Computed values

| crystal | space group | case | functional | remark | result | experiment |
|---|---|---|---|---|---|---|
| Co₃U₂Si (213̄0) surface | #194 | - | DFT (r2SCAN) | - | surface energy 2.30 J/m² | - |
| Mg4Pt2GaGe | P-4m2 | - | r²SCAN, for the best-conducting or the mean polarisation | above a zero of ε1 at 0.92 eV that is too damped to count | energy of the lowest plasmon for the best-conducting or the mean polarisation 15.20 eV | - |
| GaScO₃ | #62 | - | hybrid DFT (HSE06) | - | calculated least direct gap 6.22 eV | - |
| Nb₃Te₄ | #176 | - | DFT (r2SCAN) | - | volume 26.5 Å³ per atom | volume 25.69 Å³/atom (diffraction) |
| Ti₃GeO₈ | #10 | - | DFT (r2SCAN) | - | density 4.70 g/cm³; energy above competing phases 15 meV/atom; cohesive energy 6.32 eV/atom | - |
| Na3CuTe2 | Pnma | temperature: 600, bands: hse06, carriers: electrons, doping: 19 | AMSET without the carriers' screening of phonons (r²SCAN's bands fitted to HSE06's, with spin-orbit coupling) | - | mobility of electrons at 600 K by AMSET 43 cm²/(V s); mobility of electrons at 600 K by AMSET along the second-best axis 39 cm²/(V s); share of polar phonons in the pure crystal's scattering of electrons at 600 K 99 %; rate at which polar phonons scatter electrons in the pure crystal at 600 K 170.1 per ps; mobility with 10¹⁹ electrons per cm³ at 600 K by AMSET 36 cm²/(V s); conductivity with 10¹⁹ electrons per cm³ at 600 K by AMSET 58 S/cm | - |
| AgCd2AlSe4 | I-42m | (110) surface | r²SCAN+rVV10 | - | surface energy 0.52 J/m² | - |
| Ga₃Os | #136 | - | DFT (r2SCAN) | - | net magnetic moment 0.00 μB per atom | - |
| double perovskite OsPr₂LiO₆ | - | - | DFT (r2SCAN) | - | shear modulus 58 GPa; Young's modulus 150 GPa | - |
| UOsGa3 | Pm-3m | - | DFT (r2SCAN) | - | density 12.08 g/cm³; energy above competing phases -53 meV/atom; cohesive energy 4.85 eV/atom; states at Fermi level 0.31 per eV per atom | - |
| chalcopyrite SnBeP₂ | - | temperature: 300 | Boltzmann equation in PBEsol | - | mean lattice thermal conductivity at 300 K by the Boltzmann equation in PBEsol 31.07 W/(m K); lattice thermal conductivity in its worst direction at 300 K by the Boltzmann equation in PBEsol 29.16 W/(m K); ratio of the best direction's lattice thermal conductivity to the worst's at 300 K by the Boltzmann equation in PBEsol 1.10; mean width of the phonons, as a share of their frequency, at 300 K by the Boltzmann equation in PBEsol 0.34 %; share of the lattice thermal conductivity that is tunnelling between modes at 300 K by the Boltzmann equation in PBEsol 0.41 % | - |
| Mn₅V₃Ti₄ | #38 | - | DFT (r2SCAN) | - | calculated band gap 0.00 eV | - |
| Sn₄Ni₃ | #12 | - | DFT (PBEsol) | - | formation energy -0.28 eV per atom | formation enthalpy -168 kJ/mol |
| Na₂Ge₂S₅ | #63 | - | hybrid DFT (HSE06) | - | calculated band gap 3.69 eV | - |
| Y3InSe6 | R3 | - | DFT (r2SCAN) | - | density 5.05 g/cm³; energy above competing phases 61 meV/atom; cohesive energy 4.75 eV/atom | - |
| CaPb3Te4 | R-3m | - | r²SCAN+rVV10 | - | net magnetic moment 0.00 μB per atom | - |
| Ga₂CaTe₄ | #97 | - | r²SCAN+rVV10 | - | density 5.30 g/cm³; energy above competing phases 40 meV/atom; cohesive energy 3.40 eV/atom | - |
| Cd2MnTe3 | Imm2 | temperature: 300 | Boltzmann equation in the hybrid HSE06 | - | mean width of the phonons, as a share of their frequency, in HSE06 at 300 K 1.6 %; share of the lattice thermal conductivity that is tunnelling between modes at 300 K by the Boltzmann equation in HSE06 1.14 % | - |
| Co₃Y | #63 | - | DFT (r2SCAN) | - | formation energy -0.09 eV per atom | - |
| Ruddlesden-Popper Cr₂Sr₃O₇ | #139 | - | r²SCAN+U | - | formation energy -2.73 eV per atom | - |
| Ac2Cu | C2/m | - | r²SCAN+rVV10 | - | formation energy -0.06 eV per atom | - |
| Ba₄SiP₄ | #218 | - | Boltzmann equation in r²SCAN+rVV10 | - | share of the lattice thermal conductivity that is tunnelling between modes at 300 K by the Boltzmann equation in r2SCAN 12.76 %; ratio of the best direction's lattice thermal conductivity to the worst's at 300 K by the Boltzmann equation in r2SCAN 1.00; lattice thermal conductivity in its worst direction at 300 K by the Boltzmann equation in r2SCAN 2.42 W/(m K); mean width of the phonons, as a share of their frequency, at 300 K by the Boltzmann equation in r2SCAN 2.52 %; mean lattice thermal conductivity in r2SCAN with dispersion forces at 300 K 2.42 W/(m K) | - |
| RhSrP | #198 | - | DFT (r2SCAN) | - | net magnetic moment 0.00 μB per atom | - |
| CuCrO₄ (copper chromate) | #2 | - | r²SCAN+U | - | shear modulus 27 GPa; Young's modulus 61 GPa | - |
| HfBaN₂ | #129 | - | PBEsol, with HSE06's band energies | - | momentum relaxation time of holes 15 fs; hole mobility along c, where the crystal is tetragonal, trigonal or hexagonal 13 cm²/(V s); hole mobility from full matrix elements, along the best axis 52 cm²/(V s); size of the Seebeck coefficient with 10¹⁸ holes per cm³, by that model 470 μV/K; holes' density-of-states mass on HSE06's bands 0.94 mₑ; electron mobility in the basal plane, where the crystal is tetragonal, trigonal or hexagonal 130 cm²/(V s) | - |
| ReMg₃H₇ | #194 | - | DFT (r2SCAN) | - | calculated band gap 3.01 eV | - |
| Mo₂MgLa₄O₁₂ | #2 | - | r²SCAN+U | without scattering by spins | lattice thermal conductivity along a at 300 K by the Boltzmann equation in r2SCAN+U 2.54 W/(m K); lattice thermal conductivity along b at 300 K by the Boltzmann equation in r2SCAN+U 1.94 W/(m K); lattice thermal conductivity along c at 300 K by the Boltzmann equation in r2SCAN+U 2.61 W/(m K); lattice thermal conductivity in its best direction at 300 K by the Boltzmann equation in r2SCAN+U 2.65 W/(m K); mean lattice thermal conductivity with one isotope of each element at 300 K by the Boltzmann equation in r2SCAN+U 2.37 W/(m K) | - |
| MgCd3S4 | P-43m | - | DFT (r2SCAN) | - | calculated least direct gap 2.11 eV | - |
| Nb₄SiC₂ | #63 | - | phonons alone in r²SCAN, at 300 K | - | mean free path of electrons at 300 K in r2SCAN, with any correction for spin-orbit coupling 4.6 nm; phonon-limited resistivity at 300 K in r2SCAN, with any correction for spin-orbit coupling 49.95 μΩ cm | - |
| α-germanium monosulfide | - | - | r²SCAN+rVV10 | - | lattice thermal conductivity in its best direction at 300 K by the Boltzmann equation in r2SCAN 11.06 W/(m K) | - |
| aeschynite-type calcium metatantalate | - | - | Boltzmann equation in r²SCAN | - | share of the lattice thermal conductivity that is tunnelling between modes at 300 K by the Boltzmann equation in r2SCAN 8.76 %; ratio of the best direction's lattice thermal conductivity to the worst's at 300 K by the Boltzmann equation in r2SCAN 2.62; lattice thermal conductivity in r2SCAN at 300 K in the worst direction 3.71 W/(m K); mean width of the phonons, as a share of their frequency, at 300 K by the Boltzmann equation in r2SCAN 2.01 %; mean lattice thermal conductivity at 300 K by the Boltzmann equation in r2SCAN 5.90 W/(m K) | - |
| TiW2O8 | C2/c | - | DFT (r2SCAN) | - | shear modulus 50 GPa; Young's modulus 132 GPa | - |